Calculated properties

Calculations on GaMnGe (P4/nmm) (uniaxially strained by -2.4% along [100]) with r2SCAN+rVV10 yield a net spin moment of 0.92 μB per atom. In experiments on unstrained GaMnGe (P4/nmm), the saturation moment per atom is 0.5533 μB (4.2 K, saturation magnetization). With HISS, we obtain for CuAgF₆ (R3̄) (+2.4% biaxial strain parallel to (112̄0)) a net spin moment of 0.00 μB per atom. Calculations on NiCo₃AgNb (R3m) (+1.5% biaxial strain parallel to (0001)) with r2SCAN+SOC yield a net spin moment of 0.70 μB per atom. Calculations on Cu2MoBr6 (R-3) with HSEsol yield a net spin moment of 0.22 μB per atom. With SCAN, we obtain for GaFe (Pm3̄m) a net spin moment of 1.14 μB per atom. Calculations on In2MnZnF6 (Fm-3m) with LDA+U yield a net spin moment of 0.50 μB per atom. Calculations on delafossite ScCuO₂ (R3̄m) with r2SCAN yield a net spin moment of 0.31 μB per atom. Calculations on Bi₂SmO₄Cl (P4/mmm) with PBEsol+SOC yield a net spin moment of 0.62 μB per atom.